{"formula": "W3Se2Te4", "sg": "P-6m2", "case": "neutral W vacancy (next to 6 Te), 36-atom cell", "xc": "r2SCAN+rVV10", "mean outward NN displacement Δr around the defect [angstrom]": -0.064, "max. displacement of host atoms [angstrom]": 0.351}
{"formula": "α-Sr2VO4", "xc": "DFT (PBEsol)", "mean atomic volume [Å³ per atom]": 12.8, "expt.": "volume = 13.22 Å³/atom (diffraction)"}